Task: estimate the DFT-LDA result for hexagonal Ag$_2$O.
Answer: calculated VBM–CBM gap 0.00 eV
Experiment gives Ag2O (Pn-3m) a band gap of 1.2 eV.

Q: What does DFT-LDA give for wurtzite ZnO?
A: The calculated VBM–CBM gap is 0.80 eV.
In the lab, it shows a band gap of 3.44 eV (0 K, direct).

Task: estimate the GW (G0W0@PBE) result for stishovite (SiO$_2$) (P4$_2$/mnm).
Answer: calculated VBM–CBM gap 8.22 eV
Experiment gives it an optical gap of 8.75 eV (single crystal, 290 K, optical absorption threshold).

Q: What does PBE0 give for AlB$_3$As$_4$ (P$\bar{4}$3m)?
A: The calculated VBM–CBM gap is 2.26 eV.

Q: What does PBE0@PBE give for KYSe2 (R-3m)?
A: The calculated VBM–CBM gap is 3.55 eV.

Q: What does GW (G0W0@PBEsol) give for antifluorite Na$_2$Se (Fm$\bar{3}$m)?
A: The calculated VBM–CBM gap is 3.63 eV.

Task: estimate the GGA-PBE result for hexagonal ReB$_2$ ([0001] axis strained uniaxially by -1%).
Answer: calculated VBM–CBM gap 0.00 eV

Q: What does r²SCAN give for VTa$_2$C$_3$ (P$\bar{3}$m1)?
A: The calculated VBM–CBM gap is 0.00 eV.

Task: estimate the rSCAN result for ordered ZnS$_{0.5}$Te$_{0.5}$ (P3m1).
Answer: calculated VBM–CBM gap 0.69 eV
As measured, ZnS0.5Te0.5 (alloy) has a band gap of 2.36 eV.

Task: estimate the revPBE result for diamond-cubic Ge (remark: doubtful: so small a gap may close between the k-points).
Answer: calculated VBM–CBM gap 0.07 eV

Q: What does HSE06@PBE give for ordered Mg$_{0.5}$Zn$_{0.5}$O (P4/mmm) (+2.4% (001) biaxial strain)?
A: The calculated VBM–CBM gap is 3.20 eV.
In experiments on Mg0.5Zn0.5O (alloy), the band gap is 4.5 eV (film, metastable solid solution).

Task: estimate the HSE result for zinc-blende GaP (F$\bar{4}$3m).
Answer: calculated VBM–CBM gap 2.29 eV
When it is measured, the band gap is 2.2 eV.

Task: estimate the GW (G0W0@PBEsol) result for rock-salt NaF ([110] axis strained uniaxially by -3%).
Answer: calculated VBM–CBM gap 10.66 eV
In experiments on unstrained NaF (Fm-3m), the band gap is 11.5 eV (approximate).

Q: What does HSE06@PBE give for BN (F-43m) (-4.5% biaxial strain in the (001) plane, other dimensions held)?
A: The calculated VBM–CBM gap is 5.52 eV.
In experiments on unstrained BN (cubic, F-43m), the band gap is 6.0 eV (uncertainty 0.5 eV, X-ray emission spectra).

Q: What does GGA-PBE give for TiNb$_2$N$_3$ (P$\bar{6}$m2) (with the lattice vectors of TiW$_2$N$_3$)?
A: The calculated VBM–CBM gap is 0.00 eV.

Q: What does WC give for half-Heusler LiCdP?
A: The calculated VBM–CBM gap is 0.58 eV.
When it is measured, the band gap is 1.3 eV (half-Heusler).

Q: What does DFT-LDA give for zinc-blende CdS (F$\bar{4}$3m) ((110)-plane biaxial strain: +2.25%, cell clamped out of plane)?
A: The calculated VBM–CBM gap is 0.80 eV.
Experiment gives unstrained CdS (zincblende, F-43m) a band gap of 2.4 eV (300 K, direct).

Q: What does HSE06@PBE give for CdCl2-type CdBr2 (R-3m) (at 1 GPa)?
A: The calculated VBM–CBM gap is 3.76 eV.
Experiment gives CdBr2 (R-3m) at ambient pressure a band gap of 4.47 eV.

Task: estimate the PBE0@PBE result for KNa$_2$Sb (Fm$\bar{3}$m).
Answer: calculated VBM–CBM gap 2.02 eV
Experiment gives it a band gap of 1.0 eV.

Q: What does r²SCAN+D3(BJ) give for B$_2$NP (Cm) ([010] axis strained uniaxially by +1.5%)?
A: The calculated VBM–CBM gap is 0.00 eV.

Task: estimate the GGA-PBE result for TaHfC2 (P4/mmm) (on the lattice of TaNbC2).
Answer: calculated VBM–CBM gap 0.00 eV

Task: estimate the HSE result for CaMg2N2 (P-3m1) (-0.8% biaxial strain in the (0001) plane).
Answer: calculated VBM–CBM gap 3.36 eV
When unstrained CaMg2N2 (P-3m1) is measured, the band gap is 3.25 eV (powder, optical reflectance).

Task: estimate the GGA-PBEsol result for cubic BaF$_2$ (Fm$\bar{3}$m) (remark: doubtful).
Answer: calculated VBM–CBM gap 6.72 eV
Experimentally, it has a band gap of 10.6 eV (probably a direct gap, at 298 K, by two-photon absorption).

Task: estimate the B3LYP result for gamma-CuBr (0.5 GPa).
Answer: calculated VBM–CBM gap 1.89 eV
In the lab, CuBr (zincblende, F-43m) at ambient pressure shows a band gap of 3.0 eV (direct, approximate).